DFT results

1. Hf$_5$S$_8$ (#12): DFT-r2SCAN mean atomic volume 21 Å3/atom
2. NH$_4$MnCl$_3$ (#14): r2SCAN+U+rVV10 mean atomic volume 15 Å3/atom
3. Ag(AsF$_6$)F (#74): DFT-r2SCAN mean atomic volume 15 Å3/atom [experiment: Ag(AsF6)F (Pnma): volume = 14.36 Å³/atom (diffraction)]
4. Sc6Rh2In (Immm): DFT-r2SCAN mean atomic volume 21 Å3/atom
5. Tl$_2$Cu(CO$_3$)$_2$ (#14): DFT-r2SCAN mean atomic volume 14 Å3/atom [experiment: volume = 14.33 Å³/atom (diffraction)]
6. Ba$_2$Ag (#62): DFT-r2SCAN mean atomic volume 45 Å3/atom
7. BaAu$_2$In (#166): DFT-r2SCAN mean atomic volume 28 Å3/atom
8. Ca4Ga2Sn5 (P2/m): DFT-r2SCAN mean atomic volume 28 Å3/atom
9. Cu3In3SiSe8 (P-4): r2SCAN+rVV10 mean atomic volume 24 Å3/atom
10. La$_3$CoSi$_3$ (#2): DFT-r2SCAN mean atomic volume 23 Å3/atom
11. V3CoN (Cmcm): DFT-r2SCAN mean atomic volume 11 Å3/atom
12. V6IrGa (Pm-3): DFT-r2SCAN mean atomic volume 13 Å3/atom
13. BaCd$_2$As$_2$S$_6$ (#64): r2SCAN+rVV10 mean atomic volume 24 Å3/atom
14. Mn$_2$Fe$_3$Ga$_3$ (#47): DFT-r2SCAN mean atomic volume 13 Å3/atom
15. Ni3Cu2Al2 (C2/m): DFT-r2SCAN mean atomic volume 12 Å3/atom
16. RbInSn (#129): DFT-r2SCAN mean atomic volume 36 Å3/atom
17. PuZr$_2$N$_4$ (#63): DFT-r2SCAN mean atomic volume 13 Å3/atom
18. C3H7ClN6 (C2/m): r2SCAN+rVV10 mean atomic volume 9 Å3/atom [experiment: volume = 9.81 Å³/atom (diffraction)]
19. C$_{16}$H$_{16}$N$_2$S$_2$ (#2): r2SCAN+rVV10 mean atomic volume 10 Å3/atom
20. Na$_2$ErScTe$_4$ (#10): r2SCAN+rVV10 mean atomic volume 29 Å3/atom
21. CsRbMgPb (Ama2): DFT-r2SCAN mean atomic volume 47 Å3/atom
22. Sr$_2$LaNbN$_4$ (#31): DFT-r2SCAN mean atomic volume 19 Å3/atom
23. FePt$_5$ (#65): DFT-r2SCAN mean atomic volume 15 Å3/atom
24. lonsdaleite-type Sn: DFT-r2SCAN mean atomic volume 35 Å3/atom [experiment: Sn (I41/amd): volume = 27.06 Å³/atom (298 K, diffraction)]
25. Sc$_4$C$_2$SeS (#187): DFT-r2SCAN mean atomic volume 16 Å3/atom
26. Na3LaAc2Te6 (C2/m): r2SCAN+rVV10 mean atomic volume 36 Å3/atom
27. Y2Ni2Ga (Cmmm): DFT-r2SCAN mean atomic volume 19 Å3/atom
28. Ce2AuSi3 (P-6m2): DFT-r2SCAN mean atomic volume 21 Å3/atom
29. Sn13O10F6 (C2/c): DFT-r2SCAN mean atomic volume 21 Å3/atom
30. LiZnP$_3$O$_9$ (#19): DFT-r2SCAN mean atomic volume 11 Å3/atom [experiment: volume = 10.94 Å³/atom (296 K, diffraction)]
31. Mn$_5$Ge$_3$ (#140): DFT-r2SCAN mean atomic volume 15 Å3/atom
32. WRh3Al2 (P4/mmm): DFT-r2SCAN mean atomic volume 14 Å3/atom